DFT results

Compound; Space group; System; Theory; Remark; Cell volume per atom [A^3/atom]; measured
monoclinic FeCo3Si2 (iron cobalt silicide); Cm, No. 8; ordering with Cm symmetry, 53% of pairs unlike; r2SCAN; doubtful; 11; -
trigonal MgZn3Se2Te2; P3m1, No. 156; -; PET-OMat-S (machine-learned potential); -; 28; -
Sr2P2O5; Immm; -; mBEEF; -; 20; -
orthorhombic silver aluminum disulfide (AgAlS2); Amm2, No. 38; -; PET-OMat-S (machine-learned potential); -; 22; AgAlS2 (P3m1): volume = 18.14 Å³/atom (diffraction)